Task: estimate the PBE+D3(BJ) result for NbPt3SSe7 (Pm).
Answer: formation energy from the elements -0.44 eV/atom

Task: estimate the DFT-PBEsol result for HgBe₂SeTe₂ (Imm2).
Answer: formation energy from the elements -0.30 eV/atom

Task: estimate the DFT-PBE result for ZnSnO₃ (zinc metastannate) (C2/m).
Answer: formation energy from the elements -1.50 eV/atom

When CdS (P63mc) is measured, the formation enthalpy is -0.839 eV/atom (single crystal, 298 K).
Q: What does r2SCAN+rVV10 give for rock-salt cadmium sulfide (Fm-3m) (started as rocksalt) (remark: doubtful: it includes the strain energy of another functional's geometry)?
A: The formation energy from the elements is -0.77 eV/atom.

Task: estimate the DFT-PBEsol result for LaZrGa₂Pb₂ (Amm2) (remark: doubtful: it includes the strain energy of another functional's geometry).
Answer: formation energy from the elements -0.35 eV/atom

In the lab, GeS (Pnma) shows a formation enthalpy of -0.358 eV/atom (orthorhombic).
Q: What does PET-OMAD-S (machine-learned potential) give for orthorhombic GeS (Pnma) (remark: doubtful: it includes the strain energy of another functional's geometry)?
A: The formation energy from the elements is -0.31 eV/atom.

Task: estimate the DFT (LDA) result for SrAl₂HfO₆ (Imm2).
Answer: formation energy from the elements -3.68 eV/atom

Q: What does DFT-PBE give for a 2D slab of WReS₄?
A: The formation energy from the elements is -0.53 eV/atom.

Task: estimate the DFT-PBE result for Ag₂MnSi (Fm-3m).
Answer: formation energy from the elements 0.29 eV/atom

Task: estimate the PBE+U result for Ca₂V₃Ag₂O₁₀ (I4/mmm).
Answer: formation energy from the elements -2.24 eV/atom

Task: estimate the DFT (LDA) result for Pd4Au3Ag2Sn3 (P-3m1) (remark: doubtful: it includes the strain energy of another functional's geometry).
Answer: formation energy from the elements -0.25 eV/atom

Task: estimate the DFT-PBE result for Sm3Co2B6 (P63/m).
Answer: formation energy from the elements -0.23 eV/atom

Task: estimate the DFT-PBEsol result for MnFeF4 (Cmmm).
Answer: formation energy from the elements -2.06 eV/atom

Task: estimate the MACE-MPA-0+D3(BJ) (machine-learned potential) result for HgZnO2 (P3m1).
Answer: formation energy from the elements -0.91 eV/atom

Q: What does DFT-r2SCAN give for Sr₂HfSnO₆ (Fm-3m)?
A: The formation energy from the elements is -3.14 eV/atom.

Q: What does SevenNet-0+D3(BJ) (machine-learned potential) give for AgAsNF (R3m)?
A: The formation energy from the elements is -0.26 eV/atom.

Q: What does MS2 give for GaAl2 (Immm) (remark: doubtful: it includes the strain energy of another functional's geometry)?
A: The formation energy from the elements is 0.01 eV/atom.

When SnO2 (P42/mnm) is measured, the formation enthalpy is -582.96 kJ/mol.
Task: estimate the MACE-MPA-0 (machine-learned potential) result for SnO2 (C2221).
Answer: formation energy from the elements -1.46 eV/atom

Q: What does PET-OMAD-S (machine-learned potential) give for Cd₄SeTe₃ (R3m)?
A: The formation energy from the elements is -0.41 eV/atom.

Q: What does DFT-PBE give for InSc₃N₄ (P-6m2)?
A: The formation energy from the elements is -1.27 eV/atom.

Task: estimate the PBE+D3(BJ) result for KNa2SbBr6 (P4/m).
Answer: formation energy from the elements -1.28 eV/atom

Task: estimate the DFT-PBE result for Pb₂HfZrO₆ (Fm-3m) (remark: doubtful: it includes the strain energy of another functional's geometry).
Answer: formation energy from the elements -2.52 eV/atom

Q: What does DFT-PBEsol give for Ag₂In (P6₃/mmc) (remark: doubtful: it includes the strain energy of another functional's geometry)?
A: The formation energy from the elements is -0.01 eV/atom.

In experiments on CrSb (P63/mmc), the formation enthalpy is -5.999 kJ/mol, or -0.03109 eV/atom (powder, 298 K, high-temperature direct synthesis calorimetry).
Q: What does DFT-PBE give for NiAs-type chromium antimonide (started as Pnma)?
A: The formation energy from the elements is 0.10 eV/atom.